Simulation summary

With r2SCAN+U, we obtain for CaFeF5 [P21/c] a calculated band gap of 3.75 eV.
Calculations on Al2Si2O7 [C2/c] with DFT-HSE06 yield a calculated band gap of 7.19 eV.
With vdW-DF-cx, we obtain for rhombohedral Zr2C [R-3m, rhombohedral] a calculated band gap of 0.00 eV.
With r2SCANh, we obtain for orthorhombic SrZr2O5 [Pnma, orthorhombic] a calculated band gap of 5.49 eV.
Calculations on monoclinic Co8Pt3 [C2/m, monoclinic] with DFT-r2SCAN yield a calculated band gap of 0.00 eV.
With HSEsol, we obtain for tetragonal AgIn3Sb2Te2 [P-4m2, tetragonal] a calculated band gap of 0.45 eV.
With DFT-HSE06, we obtain for BaCaFeN2 [C2/m] a calculated band gap of 1.70 eV.
With G0W0 with spin-orbit coupling, we obtain for tetragonal KBrO4 [I4_1/a, tetragonal] a calculated band gap of 7.69 eV.
Calculations on orthorhombic Sr3Mg6In5 [Immm, orthorhombic] with DFT-r2SCAN yield a calculated band gap of 0.00 eV.
Calculations on monoclinic AlNbO4 [C2/m] with DFT-HSE06 yield a calculated band gap of 5.22 eV.
With r2SCANh, we obtain for rhombohedral MnZrO3 [R3c, rhombohedral] a calculated band gap of 4.15 eV.
With DFT-r2SCAN, we obtain for defect chalcopyrite HgIn2Te4 [I-4] a calculated band gap of 0.97 eV. In experiments on it, the band gap is 0.86 eV (defect chalcopyrite, 298 K, structure assignment uncertain).
With DD-RSH-CAM with spin-orbit coupling, we obtain for ZnSb2O6 [P42/mnm] a calculated band gap of 4.22 eV. Experimentally, ZnSb2O6 (P42/mnm) has an optical gap of 3.38 eV (the weak onset of a forbidden direct transition, at an unstated temperature, from a Tauc plot, on a single crystal).
Calculations on In2Te2S [Imm2] with DD-r2SCANH with spin-orbit coupling yield a calculated band gap of 1.90 eV.
Calculations on orthorhombic Sr2Au2Sn [Immm, orthorhombic] with r2SCAN+rVV10 yield a calculated band gap of 0.00 eV.
With DFT-r2SCAN, we obtain for orthorhombic Zr4AlN2 [Cmcm, orthorhombic] a calculated band gap of 0.00 eV.
Calculations on hexagonal Zr6PdBi2 [P-62m, hexagonal] with DFT-r2SCAN yield a calculated band gap of 0.00 eV.
Calculations on ilmenite-type TlSbO3 with r2SCAN+rVV10 yield a calculated band gap of 2.75 eV.
Calculations on tetragonal Ag2GaBS4 [I-4, tetragonal] with G0W0 with spin-orbit coupling yield a calculated band gap of 2.87 eV.
With r2SCANh, we obtain for trigonal Ca4Ta2O9 [P-3c1, trigonal] a calculated band gap of 6.01 eV.
Calculations on Ag3CuIn4Te8 [P-4] with DFT-HSE06 yield a calculated band gap of 0.99 eV.
Calculations on trigonal ordered CdTe0.8S0.2 [P3m1, trigonal] with DD-RSH-CAM with spin-orbit coupling yield a calculated band gap of 1.20 eV.
Calculations on monoclinic ScIn2Cl5 [C2/c, monoclinic] with DFT-HSE06 yield a calculated band gap of 3.03 eV.
Calculations on tetragonal CaThV2O8 [I-4m2, tetragonal] with DFT-HSE06 yield a calculated band gap of 4.67 eV.